Simulation summary

compound	symmetry	case	measured	method	remark	result
Br3 Cs1 Cu1	#139	[001] axis strained uniaxially by +2.4%	-	vdW-DF-C09	-	calculated direct band gap 0.472 eV
In1 Pd6 Te1	#123	-	-	PBEsol	-	formation energy from the elements -0.35 eV per atom
Zr2MnCu	Immm	-	-	PBEsol	-	density of states N(E) averaged over approximately EF ± 0.4 eV 0.878 states/eV per atom; total energy with respect to the P4/mmm configuration with 33% unlike-atom pairs 22.16 meV/atom
KMn3O6	C2/m	-	-	CHGNet 0.3.0 (machine-learned potential)	-	frequency of the lowest Γ-point optical mode (negative values denote imaginary frequencies) 62.68 cm^-1
C1 Pb2 Sc4	#139	-	-	PET-OMat-S (machine-learned potential)	-	cell volume per atom 21.9 A^3/atom
Au2 Br6 Ru1	#148	-	-	PBEsol+DMFT	-	largest screened d-shell local moment in the paramagnetic phase 0.164 μB; largest instantaneous d-shell magnetic moment 1.263 μB; quasiparticle mass enhancement factor m*/mb 1.036
Al1 Co4 Mn2 Si1	#166	-	-	r2SCAN	-	formation energy from the elements -0.46 eV per atom
Al2 Ta2 W3	#166	-	-	PET-OMat-S (machine-learned potential)	-	cell volume per atom 16.5 A^3/atom
Cu5 In2 Sn2	#164	under 0.5 GPa pressure	-	LDA	-	calculated bandgap 0.00 eV
Pd5 Sb1 Sc1	#123	-	-	HSE06	-	density of states N(E) averaged over approximately EF ± 0.2 eV 0.169 states/eV per atom
Mn4 N1	#221	uniaxial ε_[111] = +1.6%, ε⊥ = 0	unstrained Mn4 N1 (ε, Pm-3m): ordered moment = 3.85 μB (for Mn, 77 K, corner site Mn I (0,0,0), neutron diffraction)	HSE06	-	density of states N(E) averaged over approximately EF ± 0.2 eV 0.518 states/eV per atom; degree of spin polarisation around EF -80.20 %; maximum atom-resolved spin moment 4.179 μB
In2 O1 S5 Si2	#8	lattice fixed to that of Al2Si2S5O	-	mTASK	-	calculated bandgap 2.24 eV
L12 MnPt3	Pm-3m	spins tetrahedral	MnPt3 (Pm-3m): ordered moment = 3.6 μB (for Mn, 77 K, neutron diffraction with magnetization)	PBEsol	-	maximum atom-resolved spin moment 3.667 μB
F6 Fe1 K1	#148	-	-	r2SCAN	-	calculated bandgap 2.11 eV
urea (CH4N2O)	-	-	volume = 9.37 Å³/atom (293 K, diffraction)	LDA	-	cell volume per atom 8.0 A^3/atom
BaCrO4	I41/a	-	BaCrO4 (Pnma): formation enthalpy = -1428 kJ/mol (298 K)	LAK	doubtful: it includes the strain energy of another functional's geometry	formation energy from the elements -2.54 eV per atom
Co2 Ir1 Si5 Ti1	#156	+1% biaxial strain parallel to (0001)	-	r2SCAN	-	out-of-plane strain normal to (0001) -0.962 %
Co2 Nb1 Ni1 Si5	#156	[1-100] axis strained uniaxially by +1%	-	PBEsol	-	density of states N(E) averaged over approximately EF ± 0.2 eV 0.236 states/eV per atom; ΔE vs. the undeformed cell 0.802 meV/atom; axial stress under uniaxial loading (tensile positive) 2.111 GPa
Ba1 Bi1 Ca1 O6 Sn1	#216	under 12 GPa pressure	-	LDA	-	calculated bandgap 0.00 eV
Ca2 Mg1 S3	#164	-	-	PBEsol	-	lattice constant a 3.878 Å; unit-cell parameter c 9.489 Å; ρ_calc 2.695 g cm⁻³; mean distance to the closest neighbouring atom 2.719 Å
Cr1 Ga3	#139	lattice fixed to that of CrAl3	-	r2SCAN	-	mean distance to the closest neighbouring atom 2.711 Å; mean Ga-site bond distance (CN = 12) 2.751 Å
Pd1 Sb2 U1	#129	+3% biaxial strain parallel to (001)	-	SevenNet-l3i5 (machine-learned potential)	-	ΔE vs. the undeformed cell 11.59 meV/atom; mean in-plane stress σ∥ (positive = tensile) 2.648 GPa
InBN2	P3m1	-	-	PET-OMat-S (machine-learned potential)	doubtful: the cell is unstable against strain in DFT	C11 -87.32 GPa; C12 412.1 GPa; C13 101.5 GPa; C33 491.1 GPa; C44 43.48 GPa
rhombohedral LaAlO3	#167	-	refractive index = 2 (single crystal, at 611 nm)	PBEsol	-	strong-absorption onset (α = 10 μm⁻¹) 4.865 eV; reflectivity at 589 nm 14.88 %; refractive index n (λ = 589 nm) 2.256; optical constant k at λ = 589 nm 0.000; refractive index n (λ = 193 nm) 2.431; optical constant k at λ = 193 nm 0.662
Ta5Mn4Ir	P4/mmm	-	-	MACE-MPA-0 (machine-learned potential)	-	formation energy from the elements -0.31 eV per atom
Pd1 Si2 Ta2	#127	-	-	r2SCAN	-	cell volume per atom 15.0 A^3/atom
F6 Hf1 Li1 Rb1	#149	lattice fixed to that of RbLiTiF6	-	HLE17	-	calculated bandgap 8.28 eV
Bi2 Ge1 S4	#119	-	-	PBEsol	-	frequency of the lowest Γ-point optical mode (negative values denote imaginary frequencies) -125.8 cm^-1
O2 Si1	#9	[010], [001] shear strain component = +3%	unstrained O2 Si1 (tridymite, Cc): refractive index = 1.47 (at 589 nm, average over directions); unstrained O2 Si1 (α-quartz, P3121): exciton binding energy = 0.6 eV (single crystal, approximate, absorption edge minus first exciton peak)	HSE06+BSE	-	exciton binding energy (lowest direct state) 1.372 eV; real part of the complex refractive index at 589 nm with excitonic effects 1.535
Cr1 O6 S1	#123	-	-	PBEsol	-	net magnetic moment μ 0.16 μB per atom
Co4 Ni5 Pt1	#38	-	-	PET-OMat-S (machine-learned potential)	-	cell volume per atom 11.4 A^3/atom
Cu1 Ge1 O5 Sn1	#15	-	-	r2SCAN	doubtful	electron effective mass m* 1.52 m_0